tetragonal ordered ZnSe0.5S0.5 (space group P-4m2, no. 115) / HSE06 / net moment 0.00 μB/atom
tetragonal Hg2AgYF8 (space group I4/mmm, no. 139) / r2SCAN / net moment 0.00 μB/atom
monoclinic FeNdGe2O7 (space group P21/c, no. 14) / r2SCAN+U / volume 12.6 Å³/atom
Np2O2S (space group P-3m1) / r2SCAN / net moment 0.00 μB/atom
orthorhombic Ge2V3O8 (space group Cmce, no. 64) / HSE06 / theoretical band gap 1.60 eV
monoclinic InCd2CuSe4 (space group Cm, no. 8) / HSE06 / theoretical least direct gap 0.66 eV; vs experiment: InCd2CuSe4 (alloy, F-43m): band gap 1.05 eV
trigonal MgY6Si2Se14 (space group P3, no. 143) / r2SCAN / volume 24.1 Å³/atom
BaSrNBr (space group R3m), (10-17) surface / r2SCAN / surface energy 0.42 J/m2